First-principles data

With PBE, we obtain for zinc silicon nitride (ZnSiN2) [R3m] ((0001) in-plane biaxial strain of -3%, no out-of-plane cell relaxation) (remark: without LO-TO splitting) a highest zone-center phonon frequency of 1036 cm-1. With LDA, we obtain for NiCu2Li [P4/mmm] (remark: without LO-TO splitting) a highest zone-center phonon frequency of 472 cm-1. With r2SCAN, we obtain for SrPbTiSnO6 [Pmm2] (remark: without LO-TO splitting) a highest zone-center phonon frequency of 785 cm-1. With r2SCAN, we obtain for rock-salt niobium nitride (remark: without LO-TO splitting) a highest zone-center phonon frequency of 385 cm-1. With PBE, we obtain for a sheet of SnS2 (remark: without LO-TO splitting) a highest zone-center phonon frequency of 346 cm-1. Calculations on ordered Sn0.1Si0.9 [I-4m2] (+1% uniaxial strain parallel to [001]) with PBEsol (remark: without LO-TO splitting) yield a highest zone-center phonon frequency of 489 cm-1. Calculations on magnesium scandium sulfide thiospinel with WC (remark: without LO-TO splitting) yield a highest zone-center phonon frequency of 363 cm-1. With rVV10, we obtain for manganese telluride (MnTe) [Fm-3m] (remark: not the ground state; without LO-TO splitting) a highest zone-center phonon frequency of 131 cm-1. In the lab, MnTe (F-43m) shows a highest zone-centre phonon of 190 cm⁻¹ (film, 17 K, Raman scattering). Calculations on rock-salt hafnium carbide [Fm-3m] with LDA (remark: without LO-TO splitting) yield a highest zone-center phonon frequency of 457 cm-1. Calculations on alpha-titanium with PBE (remark: without LO-TO splitting) yield a highest zone-center phonon frequency of 181 cm-1. Calculations on ordered MoSe0.5Te1.5 [P3m1] with r2SCAN+rVV10 (remark: without LO-TO splitting) yield a highest zone-center phonon frequency of 318 cm-1. Calculations on 2H-silicon (+4.5% (0001) biaxial strain) with LDA (remark: without LO-TO splitting) yield a highest zone-center phonon frequency of 493 cm-1. In experiments on unstrained Si (4-layer polytype, P63/mmc), the highest zone-centre phonon is 516 cm⁻¹ (powder, Raman at room temperature). Calculations on Ga6P3As2Sb [Cm] with GFN1-xTB (tight binding) (remark: without LO-TO splitting) yield a highest zone-center phonon frequency of 318 cm-1. With PET-OMat-S (machine-learned potential), we obtain for PdNi3GeSi3 [Pm] (remark: without LO-TO splitting) a highest zone-center phonon frequency of 395 cm-1. With PET-OMat-S (machine-learned potential), we obtain for Mo2CoNiSi8 [P2/m] (remark: without LO-TO splitting) a highest zone-center phonon frequency of 438 cm-1. Calculations on wurtzite indium antimonide (+1.6% (0001) biaxial strain) with MACE-MPA-0+D3(BJ) (machine-learned potential) (remark: without LO-TO splitting) yield a highest zone-center phonon frequency of 178 cm-1. Experiment gives unstrained InSb (zinc blende, F-43m) a highest zone-centre phonon of 180 cm⁻¹ (Raman spectroscopy). With PBE, we obtain for delta-tantalum nitride (remark: without LO-TO splitting) a highest zone-center phonon frequency of 380 cm-1. Calculations on lutetium niobate (LuNbO4) [P21] with MACE-MPA-0 (machine-learned potential) (remark: without LO-TO splitting) yield a highest zone-center phonon frequency of 733 cm-1. With PBEsol, we obtain for ordered Mg0.5Zn0.5O [Pmmn] (-2% (010) biaxial strain) (remark: without LO-TO splitting) a highest zone-center phonon frequency of 561 cm-1. With PBE, we obtain for ordered W0.5Mo0.5N [P-3m1] (remark: without LO-TO splitting) a highest zone-center phonon frequency of 595 cm-1. With PBE, we obtain for ordered Si0.1875Ge0.8125 [P3m1] (remark: without LO-TO splitting) a highest zone-center phonon frequency of 381 cm-1. Calculations on Sc3Si2Cl [P-3m1] with PET-OMAD-S (machine-learned potential) (remark: without LO-TO splitting) yield a highest zone-center phonon frequency of 360 cm-1. Calculations on CrNbS4 [P-6m2] (under 4 GPa) with rVV10 (remark: doubtful; without LO-TO splitting) yield a highest zone-center phonon frequency of 444 cm-1. Calculations on ZnInPS [R3m] with PET-OMAD-S (machine-learned potential) (remark: without LO-TO splitting) yield a highest zone-center phonon frequency of 338 cm-1.